Simulation summary

When ZrFeBe2 [R-3m] is calculated with r2SCAN meta-GGA, the modulus of rigidity (G) is 65 GPa and the Young's modulus (Y) is 165 GPa. When TaMo4Sb2 [I4/mmm] (ISPIN = 1) is calculated with r2SCAN meta-GGA, the modulus of rigidity (G) is 46 GPa and the Young's modulus (Y) is 117 GPa. When LaBi2O4Cl [P4/mmm] is calculated with r2SCAN meta-GGA, the modulus of rigidity (G) is 31 GPa and the Young's modulus (Y) is 81 GPa. We ran r²SCAN+rVV10 on Ca2AuSb [Fm-3m] (ISPIN = 1) and found that its modulus of rigidity (G) is 31 GPa and its Young's modulus (Y) is 77 GPa. We ran r2SCAN meta-GGA on RbNaTiO3 [C2/c] and found that its modulus of rigidity (G) is 21.8 GPa and its Young's modulus (Y) is 59 GPa. We ran r2SCAN meta-GGA on Ca2Pt2Cd [Immm] and found that its modulus of rigidity (G) is 31 GPa and its Young's modulus (Y) is 83 GPa. When Lu3GeB [Pm-3m] is calculated with r2SCAN meta-GGA, the modulus of rigidity (G) is 65 GPa and the Young's modulus (Y) is 152 GPa. When Rb6CdO4 [P6_3mc] is calculated with r²SCAN+rVV10, the modulus of rigidity (G) is 16 GPa and the Young's modulus (Y) is 42 GPa. We ran r2SCAN meta-GGA on CrAlSi [P4/mmm] and found that its modulus of rigidity (G) is 126 GPa and its Young's modulus (Y) is 300 GPa. We ran r2SCAN meta-GGA on LiMgAuSn [F-43m] (ISPIN = 1) and found that its modulus of rigidity (G) is 20 GPa and its Young's modulus (Y) is 54 GPa. We ran r2SCAN meta-GGA on ZrTe [P6_3/mmc] and found that its modulus of rigidity (G) is 53 GPa and its Young's modulus (Y) is 135 GPa. When TiVCrB2 [P4_2/mnm] is calculated with r2SCAN meta-GGA, the modulus of rigidity (G) is 204 GPa and the Young's modulus (Y) is 484 GPa. We ran DFT (PBE) on Heusler DyPd2Sn and found that its modulus of rigidity (G) is 21 GPa and its Young's modulus (Y) is 59 GPa. We ran DFT (PBE) on α-quartz SiO2 and found that its modulus of rigidity (G) is 42.4 GPa and its Young's modulus (Y) is 88 GPa. In the lab, it shows a shear modulus of 44.3 GPa (295 K, Voigt-Reuss-Hill average of measured elastic constants) and a Young's modulus of 95.6 GPa (single crystal, Hill average of measured single-crystal constants). When Mo4NiH5 [I4/m] is calculated with r2SCAN meta-GGA, the modulus of rigidity (G) is 96 GPa and the Young's modulus (Y) is 256 GPa. When Yb3Mg3Ga2Ge [P-62m] is calculated with r2SCAN meta-GGA, the modulus of rigidity (G) is 37 GPa and the Young's modulus (Y) is 90 GPa. When Ga3IrSe3 [Cm] is calculated with r²SCAN+rVV10, the modulus of rigidity (G) is 52 GPa and the Young's modulus (Y) is 131 GPa. We ran r2SCAN meta-GGA on hcp Ti and found that its modulus of rigidity (G) is 54 GPa and its Young's modulus (Y) is 139 GPa. Experiment gives it a shear modulus of 43.8 GPa (293 K, isotropic aggregate) and a Young's modulus of 107 GPa (in tension). When cubic antiperovskite Ni3CuN is calculated with DFT (PBE), the modulus of rigidity (G) is 66 GPa and the Young's modulus (Y) is 179 GPa. We ran r2SCAN meta-GGA on NbS [Pnma] (ISPIN = 1) and found that its modulus of rigidity (G) is 79 GPa and its Young's modulus (Y) is 197 GPa. When LaOsSi [P4/nmm] is calculated with r2SCAN meta-GGA, the modulus of rigidity (G) is 44 GPa and the Young's modulus (Y) is 110 GPa. When MnPdTe [P4/nmm] is calculated with r²SCAN+rVV10, the modulus of rigidity (G) is 21 GPa and the Young's modulus (Y) is 59 GPa. When La2YZr2Si4 [Pc] is calculated with r2SCAN meta-GGA, the modulus of rigidity (G) is 52 GPa and the Young's modulus (Y) is 130 GPa. We ran r²SCAN+rVV10 on MgCd2S3 [P-3m1] and found that its modulus of rigidity (G) is 44.3 GPa and its Young's modulus (Y) is 113 GPa. When FeAsTe [P2_1/c] (ISPIN = 1) is calculated with r2SCAN meta-GGA, the modulus of rigidity (G) is 99 GPa and the Young's modulus (Y) is 232 GPa. We ran r²SCAN+rVV10 on Tl2GeTeO6 [P-31c] (no spin) and found that its modulus of rigidity (G) is 28.7 GPa and its Young's modulus (Y) is 70.1 GPa. When GdPtSn [F-43m] is calculated with r2SCAN meta-GGA, the modulus of rigidity (G) is 30 GPa and the Young's modulus (Y) is 82 GPa. We ran r2SCAN meta-GGA on Gd2O2Se [P-3m1] and found that its modulus of rigidity (G) is 63 GPa and its Young's modulus (Y) is 159 GPa. We ran DFT (PBE) on hexagonal ZrO and found that its modulus of rigidity (G) is 115 GPa and its Young's modulus (Y) is 290 GPa. We ran r2SCAN meta-GGA on Na3Co3Ge2O10 [C2/m] and found that its modulus of rigidity (G) is 58 GPa and its Young's modulus (Y) is 148 GPa. We ran r2SCAN meta-GGA on MgNi2RuB2 [P6_222] (ISPIN = 1) and found that its modulus of rigidity (G) is 66.7 GPa and its Young's modulus (Y) is 181 GPa. When rutile TiO2 [P42/mnm] is calculated with r²SCAN+rVV10, the modulus of rigidity (G) is 118 GPa and the Young's modulus (Y) is 305 GPa. When it is measured, the shear modulus is 111.5 GPa (rutile, polycrystal, 298 K) and the Young's modulus is 284.2 GPa (rutile, polycrystal, 298 K).